| Crystal | Symmetry | System | Method | Remark | Result | measured |
|---|---|---|---|---|---|---|
| rhombohedral Zr₂WC₂ | R3m | fixed Ti₂WC₂ cell | r²SCAN | - | electronic density of states near the Fermi level (within about 0.2 eV) 0.440 states/eV per atom; orientationally averaged unscreened plasma frequency 2.475 eV; bare in-plane plasma frequency ω_p,ab 2.524 eV; free-carrier plasma energy in the c direction 2.375 eV; ⟨ρλ⟩ (orientational average) 20.68 10⁻¹⁶ Ω m²; product of resistivity and electron mean free path in the ab plane 20.12 10⁻¹⁶ Ω m² | - |
| BN | F-43m | -0.5% biaxial strain in the (111) plane | GGA-PBEsol | without LO-TO splitting | highest Γ-point phonon frequency 1064 cm⁻¹ | unstrained BN (zinc blende, F-43m): highest zone-centre phonon 1055 cm⁻¹ (UV Raman) |
| tetragonal Mg₂La₄TlGaN₂ | I4/mmm | - | PET-OMat-S (machine-learned potential) | - | compression modulus 64 GPa | - |
| Pb3MgS4 | R-3m | - | r²SCAN | - | electron band mass 0.29 m0 | - |
| trigonal Mn₂PtNi₉ | P-3m1 | - | GGA-PBEsol | without LO-TO splitting | highest Γ-point phonon frequency 292 cm⁻¹ | - |
| monoclinic LiCd₂Ti₆C₃ | Cm | - | PET-OMat-S (machine-learned potential) | - | compression modulus 97 GPa | - |
| orthorhombic BaCaMgTe₃ | Cmcm | +3% (100) biaxial strain | vdW-DF3-opt2 | - | calculated band gap 1.5 eV | - |
| Mg3ZnS4 | R-3m | - | HSE | - | calculated band gap 2.8 eV | - |
| rhombohedral SnGe₂C₅ | R3m | - | WC | - | electronic density of states near the Fermi level (within about 0.2 eV) 0.088 states/eV per atom | - |
| tetragonal KLiO | P4/nmm | - | r²SCAN | - | lowest optical phonon frequency at Γ (imaginary shown as negative) 131.3 cm⁻¹ | - |
| GdCuOSe | P4/nmm | - | HSE | without LO-TO splitting | highest Γ-point phonon frequency 503 cm⁻¹ | - |
| tetragonal CaAu₂In | I4/mmm | - | GGA-PBEsol | - | average volume per atom 21 Å³ per atom | - |